Benchmark for C10H10CdCl4N2 (C2/c)

### Volume
| source | value | notes |
|---|---|---|
| experiment | 11.73 Å³/atom | 173 K, diffraction |
| r2SCAN+rVV10 | 11.47 Å³/atom | calculated |